With r²SCAN, we obtain for UMgPt6 (space group P4/mmm) a largest atom-resolved magnetic moment of 1.07 μB, a magnetic polarization J of 0.00 T, a magnitude of the spin polarization at the Fermi level of 0.00 % and a min(E_non-FM) − E_FM of -66 meV per magnetic atom. With the study of adsorption in HSE06 (starting from r²SCAN+rVV10's structures), we obtain for the (311) surface of CdIn2S4 (space group Fd-3m) (slab: large) a hydrogen adsorption energy calculated with the HSE06 hybrid functional of -0.89 eV. With HSE, we obtain for Be9Al22Si9As40 (space group P2) an enthalpy of formation of -0.4 eV atom⁻¹. With r²SCAN, we obtain for SmTaO4 (space group C2/c) an optical dielectric constant of 4.31, a lowest zone-center optical phonon frequency of 107 cm-1 and a highest zone-centre phonon wavenumber with the longitudinal-optical (LO) correction of 826 cm-1. In experiments on CaScBO4 (Pnma), the volume is 11.65 Å³/atom (296 K, diffraction). With r²SCAN, we obtain for CaScBO4 (space group Pnma) an average volume per atom of 11 Å³ per atom. With r²SCAN, we obtain for Mg2Ti3Pt21Cu2 (space group R-3m) an average volume per atom of 15 Å³ per atom. With r²SCAN+rVV10, we obtain for BaAc2S4 (space group I-42d) a bulk modulus B of 66 GPa. With r²SCAN, we obtain for Co5ZnGa4 (space group P4/mmm) an average volume per atom of 12 Å³ per atom. Calculations on Lu6YO9(OH)3 (space group P-6) with HSE yield a computed electronic band gap of 4.5 eV. With r²SCAN+U, we obtain for AlTi3O8 (space group P-4m2) (remark: the magnetic order is undecided) a largest atom-resolved magnetic moment of 0.43 μB, a magnetic polarization J of 0.09 T, a magnitude of the spin polarization at the Fermi level of 96 % and a min(E_non-FM) − E_FM of 0.0 meV per magnetic atom. With the study of doping limits (r²SCAN+rVV10, against HSE06's band edges), we obtain for LiBaP (space group P63/mmc) a Fermi-level limit for hole doping, measured upward from the top of the valence band of -0.27 eV and an E_CBM − E_pin for n-type doping of -0.26 eV. Calculations on V5Si3(321) (space group I4/mcm) with r²SCAN yield a specific surface energy of 2.7 J m-2. With r²SCAN, we obtain for CoFeN (space group P4mm) (remark: the magnetic order is undecided) a largest atom-resolved magnetic moment of 2.83 μB, a magnetic polarization J of 0.00 T, a magnitude of the spin polarization at the Fermi level of 0.00 % and a min(E_non-FM) − E_FM of -4 meV per magnetic atom. Calculations on NiTi(BO3)2 (space group R-3) with r²SCANh yield an average volume per atom of 9 Å³ per atom. With r²SCAN+U, we obtain for Cr7IrNb8O32 (space group P-1) (remark: the magnetic order is undecided) a total magnetic moment per atom of 0.1 μ_B/atom. Calculations on the (10-17) surface of LaZrN2 (space group R-3m) with r²SCAN yield an E_vac − E_F of 2.0 eV. Calculations on TlS2 (space group I4/mcm) with r²SCAN+rVV10 yield a shear modulus G of 13 GPa and a Young modulus of 35 GPa. With r²SCAN, we obtain for Hf3TaRu4(211) (space group Im-3m) a specific surface energy of 2.6 J m-2. Calculations on ordered Ca4YNi8Ge0.5Si1.5(100) (space group P21/c) with RPBE (remark: on the CaNi side of (100), nearest to Ca and Ni) yield a RPBE activation energy for N2 dissociation from the gas phase of 0.09 eV. With r²SCAN, we obtain for GeIr2O6 (space group P-421m) an enthalpy of formation of -1.2 eV atom⁻¹. Calculations on CaNiGe3 (space group I4mm) with r²SCAN yield a shear modulus G of 39 GPa and a Young modulus of 102 GPa. With r²SCAN, we obtain for NaMg2Al2PTe4 (space group P21) a computed smallest valence-to-conduction band separation at the same k-point of 2.80 eV. Calculations on CaIr2B2 (space group Fddd) with r²SCAN+rVV10 yield a total magnetic moment per atom of 0.0 μ_B/atom. With r²SCAN+U, we obtain for olivine-type LiMgAsO4 an enthalpy of formation of -2.3 eV atom⁻¹. Calculations on W3B2C2 (space group P-6m2) with r²SCAN yield a density of 14.60 g/cc, a decomposition energy ΔE_d (compound minus competing phases) of 158 meV atom⁻¹, a cohesive energy of 7.47 eV atom⁻¹ and a total DOS at the Fermi energy of 0.28 per eV per atom. With r²SCAN+rVV10, we obtain for Li3Ir3In2 (space group P-4m2) an enthalpy of formation of -0.2 eV atom⁻¹. Calculations on NaOH·H2O (space group Pbca) with r²SCAN yield a computed smallest valence-to-conduction band separation at the same k-point of 4.74 eV. Calculations on Co5Al4Ge2 (space group P-3m1) with r²SCAN yield a density of 6.83 g/cc, a decomposition energy ΔE_d (compound minus competing phases) of 53 meV atom⁻¹, a cohesive energy of 4.52 eV atom⁻¹ and a total DOS at the Fermi energy of 0.28 per eV per atom. With r²SCAN, we obtain for Li7MgCd4GaGe3O16 (space group P1) a bulk modulus B of 86 GPa. With r²SCAN, we obtain for CoGeSb(100) (space group P21/c) an E_vac − E_F of 4.7 eV. With r²SCAN, we obtain for Rh2CoGa (space group Fm-3m) an average volume per atom of 13 Å³ per atom. With r²SCAN, we obtain for Ca4ScSn3 (space group I4/mcm) an average volume per atom of 29 Å³ per atom.